ScBi2S4 (space group R-3m) was studied in rVV10, where its cell volume per atom equals 24.4 Å³ per atom.
Hf3Si2O10 (space group R-3m) was studied in DFT-PBEsol, where its calculated lowest direct bandgap equals 2.046 eV.
Within DFT-r2SCAN, Sc3RhNi2Ge3 (space group Amm2) (+4.5% shear strain between [001] and [010]) is found to have an electronic density of states near the Fermi level (within about 0.2 eV) of 0.464 states/eV per atom, an energy relative to the unstrained structure of 7.841 meV per atom and a shear stress σs of 3.524 GPa.
Within DFT-PBEsol, MnTeS2 (space group R-3m) (+2% equibiaxial strain in (0001), other strain components zero) is found to have an electronic density of states near the Fermi level (within about 0.2 eV) of 0.810 states/eV per atom, a mean magnitude of the group velocity on the Fermi surface of 3.567 10⁵ m/s, a spin polarisation in the vicinity of the Fermi level of -34.28 %, a maximum local spin moment of 2.178 μB, a magnetocrystalline anisotropy energy per unit volume (positive values favor an easy axis) of -0.717 MJ/m³ and an orbital moment of the most magnetic element of 0.009 μB.
TiMoAs2 (space group Pmc21) (uniaxial strain ∥ [001]: -2%) was studied in DFT-r2SCAN, where its cell volume per atom equals 16.6 Å³ per atom.
Within PET-OMat-S (machine-learned potential), Ca2LaPt2PdSn3 (space group Amm2) is found to have a VRH shear modulus G of 33.39 GPa, a Hill-averaged Young's modulus of 87.69 GPa, a Poisson's ratio νH in the Hill approximation of 0.313, a polycrystalline longitudinal sound velocity of 3.794 km/s, a shear sound speed (polycrystalline) of 1.980 km/s and a Debye temperature ΘD from the average sound velocity of 231.2 K.
Within PET-OMAD-S (machine-learned potential), dipotassium disulfide (space group P63/mmc) (NiAs-type starting geometry) is found to have an E_f of -0.38 eV/atom. When K2S2 (P-62m) is measured, the formation enthalpy is -432.2 kJ/mol (298 K).
Within DFT-PBEsol, Ta5Ga3 (space group I4/mcm) is found to have an E_f of -0.29 eV/atom. In the lab, Ta5Ga3 (I4/mcm) shows a formation enthalpy of -226.4 kJ/mol, or -0.2933 eV/atom (powder, direct synthesis calorimetry at 1373 K).